Calculated properties

Crystal	Space group	System	Theory	Remark	Result	measured
half-Heusler RuZrTe	-	-	WC	without LO-TO splitting	highest zone-center phonon frequency 214 cm⁻¹	-
FeSr$_{2}$O$_{3}$	#71	-	HISS	doubtful; without LO-TO splitting	highest zone-center phonon frequency 579 cm⁻¹	-
Ga$_{2}$Cu$_{2}$Zr	#139	-	MACE-MPA-0 (machine-learned potential)	-	volume 15.8 Å³ per atom	-
Ta2VCN2	Cm	-	r2SCAN	-	density 12.17 g/cm³; mean distance to the nearest neighbour 2.137 Å; lattice constant a 7.559 Å; lattice constant b 2.924 Å; lattice constant c 5.738 Å; β of the conventional cell 103.0 °	-
SnSbTe$_{3}$	#11	-	r²SCAN+rVV10	-	formation energy -0.17 eV per atom	-
AgYNa$_{2}$I$_{5}$Br	#1	-	MACE-MPA-0 (machine-learned potential)	-	volume 39.9 Å³ per atom	-
CrZr$_{2}$N	#166	-	HSE03	-	volume 17.0 Å³ per atom	-
Zr$_{3}$C$_{2}$Si	#194	-	WC	-	density of states within about 0.4 eV of the Fermi level 0.279 states/eV per atom	-
K4ZnSb2	R-3m	+1% biaxial strain in the (10-10) plane	PET-OMAD-S+D3(BJ) (machine-learned potential)	-	volume 38.9 Å³ per atom	-
Sc3As2S	Immm	-	vdW-DF-cx	doubtful: the average over energy may be far from the value at the Fermi level itself, and can even change the other way	density of states within about 0.2 eV of the Fermi level 0.309 states/eV per atom	-
AlB2-type yttrium diboride	-	-	r2SCAN	-	formation energy -0.64 eV per atom	-
Sn$_{2}$AgPd$_{2}$	#164	-	r2SCAN	-	lattice constant a 4.556 Å; lattice constant c 5.470 Å; density 9.425 g/cm³; mean distance to the nearest neighbour 2.729 Å	-
Al$_{4}$CuTi$_{5}$	#123	-	EAM (force field)	-	shear modulus (Hill average) 25.63 GPa; Young's modulus (Hill average) 69.12 GPa; elastic constant C11 133.4 GPa; elastic constant C12 44.10 GPa; elastic constant C13 64.14 GPa; elastic constant C33 82.60 GPa	-
PNO	I212121	-	PBEsol	-	calculated smallest direct gap 5.567 eV	-
NiCuP	#216	-	HSE06	-	density of states within about 0.2 eV of the Fermi level 0.405 states/eV per atom; mean Fermi velocity 9.198 10⁵ m/s	-
Cd2Fe3Si	R-3m	-	HSE12s	-	density of states within about 0.2 eV of the Fermi level 0.240 states/eV per atom; spin polarisation near the Fermi level -7.06 %; largest spin moment on one atom 3.161 μB	-
magnesium metagermanate (MgGeO$_{3}$)	#155	using the MgSiO$_{3}$ cell parameters	r2SCAN	without LO-TO splitting	highest zone-center phonon frequency 808 cm⁻¹	unstrained MgGeO3 (R-3): highest zone-centre phonon = 719 cm⁻¹ (powder, 293 K, Raman spectroscopy)
ZrHfBa$_{2}$O$_{6}$	#225	pressure: 10 GPa	LAK	-	calculated band gap 4.28 eV	-
Ga$_{3}$InN$_{3}$Sb	#156	-	r2SCAN	-	lowest optical phonon at the zone centre (negative if imaginary) 34.56 cm⁻¹	-
K4H2ClBr	P2/m	+3% biaxial strain in the (001) plane, other dimensions held	r²SCAN+D4	-	energy relative to the unstrained cell 5.034 meV/atom; mean in-plane stress, positive in tension 0.869 GPa	-
AgCaPO$_{4}$	#82	-	r2SCAN	-	elastic constant C13 55.54 GPa; elastic constant C33 56.61 GPa; elastic constant C44 4.89 GPa; Poisson's ratio (Hill average) 0.446; longitudinal speed of sound in a polycrystal 4.443 km/s; transverse speed of sound in a polycrystal 1.382 km/s	-
Zn$_{4}$MgS$_{4}$Se	#160	-	r2SCAN	without LO-TO splitting	highest zone-center phonon frequency 392 cm⁻¹	-
Cu$_{2}$SrGeS$_{2}$Se$_{2}$	#5	-	LDA	doubtful: it includes the strain energy of another functional's geometry	formation energy -0.76 eV per atom	-
GaHfGe	#74	-	r2SCAN	-	density of states within about 0.2 eV of the Fermi level 0.497 states/eV per atom; Drude plasma energy (mean over directions) 4.719 eV; resistivity times mean free path, ρλ (mean over directions) 13.01 10⁻¹⁶ Ω m²	-